AgMnF4 (space group Pbcn) | PBE+U | largest spin moment on one atom: 3.920 μB
MnNbO4 (space group Cmmm) | DFT (PBEsol) (remark: not the ground state) | largest spin moment on one atom: 3.544 μB
CuNiAlF6 (space group P321) | PBE+U | largest spin moment on one atom: 1.830 μB
MoMn3Cu2C (space group Fd-3m) | DFT (PBE) | largest spin moment on one atom: 2.480 μB
YNiSn (space group Pnma) | DFT (PBE) | largest spin moment on one atom: 0.000 μB
Ba2NiCl4I2 (space group I4/mmm) | SCAN | largest spin moment on one atom: 1.540 μB
RbPtCrF7 (space group Cmcm) | r2SCAN meta-GGA | largest spin moment on one atom: 2.940 μB
MnGeS2 (space group Pmmm) | DFT-LDA | largest spin moment on one atom: 4.025 μB
RbMnSn4 (space group Pnma) | DFT (PBE) | largest spin moment on one atom: 3.150 μB
Ba2Mn2OSe2F2 (space group I4/mmm), spins ferromagnetic | DFT (PBEsol) | largest spin moment on one atom: 4.118 μB
K4Mn3O6 (space group P-1) | PBE+U | largest spin moment on one atom: 3.710 μB
EuH2 (space group Pnma), -1.5% biaxial strain in the (001) plane | SCAN | largest spin moment on one atom: 6.615 μB
PbCoBO4 (space group Pnma) | r2SCAN meta-GGA | largest spin moment on one atom: 0.000 μB
Cs2RbFe2F9 (space group P63/mmc) | PBE+U | largest spin moment on one atom: 4.390 μB
LaMnPO (space group P4/nmm), at 4 GPa | r2SCAN meta-GGA | largest spin moment on one atom: 3.619 μB; vs lab value: LaMnPO (ZrCuSiAs type tetragonal, P4/nmm) at ambient pressure: ordered moment = 3.28 μB (powder, for Mn, neutron diffraction)
CsVO2 (space group Cmce) | r2SCAN meta-GGA | largest spin moment on one atom: 1.840 μB
Sr3CoV2O9 (space group P-3m1) | r2SCAN meta-GGA | largest spin moment on one atom: 2.690 μB
SrTi2B2O7 (space group R32), +3% uniaxial strain along [11-20] | r2SCAN+rVV10 | largest spin moment on one atom: 0.918 μB
CaRuO2S (space group P4/mmm) | WC (remark: doubtful) | largest spin moment on one atom: 0.000 μB
LiZnCrF6 (space group P-31c) | r2SCAN meta-GGA | largest spin moment on one atom: 2.870 μB
MnBi2Se4 (space group C2/m), -1.5% biaxial strain in the (001) plane | DFT (PBEsol) | largest spin moment on one atom: 4.057 μB | energy relative to the unstrained cell: 3.238 meV/atom | mean in-plane stress, positive in tension: -1.285 GPa; vs lab value: unstrained MnBi2Se4 (C2/m): ordered moment = 3.45 μB (single crystal, for Mn, 4.2 K, single-crystal neutron diffraction)
VSe2, sheet, on the lattice of MoSe2 | DFT (PBEsol) | largest spin moment on one atom: 0.905 μB
EuSe (space group Fm-3m) | DFT (PBE) | largest spin moment on one atom: 7.026 μB; vs lab value: ordered moment = 6.96 μB (NaCl type, for Eu, extrapolated to 0 K)
CuCl2, 2D form, +3% uniaxial strain in its plane, at right angles to a shortest lattice vector, other dimensions held | WC | largest spin moment on one atom: 0.057 μB